Calculated properties

[r2SCAN meta-GGA] cubic Co1 Cu1 Ir1 Ti1 in F-43m: volume = 13.2 Å³ per atom
[PET-OMat-S+D3(BJ) (machine-learned potential)] LiH3N3C3Se3Cl in R3m, at 4 GPa: volume = 15.1 Å³ per atom
[DFT (PBEsol)] monoclinic Au2 In1 Sn1 in Cm: volume = 22.5 Å³ per atom
[r2SCAN+D3(BJ)] hexagonal S4 Ta1 W1 in P-6m2: volume = 18.7 Å³ per atom
[MACE-MPA-0 (machine-learned potential)] monoclinic As1 Ni1 Ta2 in P2_1/m, biaxially strained by +2% in the (100) plane: volume = 15.6 Å³ per atom
[rigid-ion Morse (force field)] cubic Ca1 O4 Sr3 in Pm-3m: volume = 16.2 Å³ per atom
[N12] tetragonal SrSnO3 in I4/mcm, +1.5% biaxial strain in the (001) plane: volume = 13.4 Å³ per atom [lab value: unstrained SrSnO3 (Pnma): volume = 13.07 Å³/atom (diffraction)]
[r2SCAN meta-GGA] LiMgPdSn in P4/nmm: volume = 17.2 Å³ per atom [lab value: LiMgPdSn (F-43m): volume = 16.54 Å³/atom (diffraction)]
[r2SCAN meta-GGA] orthorhombic Ge1 Si5 Sn2 in Ima2: volume = 23.9 Å³ per atom
[HSE06 hybrid DFT] monoclinic Ba1 O8 P2 Se1 in C2/m: volume = 14.0 Å³ per atom
[DFT (PBEsol)] CdSnBi2 in Pmmn: volume = 28.5 Å³ per atom
[r2SCAN meta-GGA] tetragonal Fe3 Rh1 Ta4 in P4/mmm: volume = 14.9 Å³ per atom
[DFT (PBEsol)] trigonal F6 Ge1 Na1 Rb1 in P312: volume = 17.3 Å³ per atom
[DFT (PBEsol)] tetragonal Cu4 K1 S3 in P4/mmm, biaxially strained by -1% in the (001) plane: volume = 16.6 Å³ per atom
[MACE-MPA-0 (machine-learned potential)] tetragonal Ag1 Al5 Ti4 in P4/mmm: volume = 16.1 Å³ per atom
[MACE-MPA-0 (machine-learned potential)] orthorhombic C2 Ge1 Si3 in Cmc2_1, [100] axis strained uniaxially by -0.5%: volume = 13.5 Å³ per atom